Within HSE06, lead sulfide (PbS) in P63mc, #186 is found to have a calculated band gap of 0.78 eV. As measured, PbS (cubic, Fm-3m) has a band gap of 0.41 eV (298 K).
NiAlAsSe in R3m was studied in HISS, where its calculated band gap equals 0.00 eV.
Within PBEsol+SOC, iron monostannide (FeSn) in P6/mmm, #191 is found to have a calculated band gap of 0.00 eV. In experiments on it, the band gap is 0 eV (metallic, no gap).
C8H4N2Se2 in P21/c, #14 (same cell size and shape as C8H4N2S2) was studied in optPBE-vdW, where its calculated band gap equals 2.73 eV.
Within HSE06, Ti2IrPtNi2Ga2 in P-4m2 is found to have a calculated band gap of 0.00 eV.
Within WC, BaSrGa2F10 in Imm2 is found to have a calculated band gap of 4.86 eV.
Within r²SCAN+rVV10, CsRbMgCrH6 in P3m1, #156 ((10-10)-layered antiferromagnetic order) is found to have a calculated band gap of 0.65 eV.
Within r²SCAN, Ag6ZnGa in P-6m2, #187 (under an applied pressure of 3 GPa) is found to have a calculated band gap of 0.00 eV.
Within r²SCAN+D3(BJ), C16H14IN3S2 in P1, #1 (under an applied pressure of 4.5 GPa) is found to have a calculated band gap of 2.55 eV.
Cu2ZnPbS4 in P-42m, #111 was studied in HSE06, where its calculated band gap equals 0.00 eV.
Within HSE06, IrAl2 in Fm-3m, #225 is found to have a calculated band gap of 0.00 eV.
Within LDA, Cr3S4 in R-3, #148 (under an applied pressure of 4 GPa) is found to have a calculated band gap of 0.00 eV.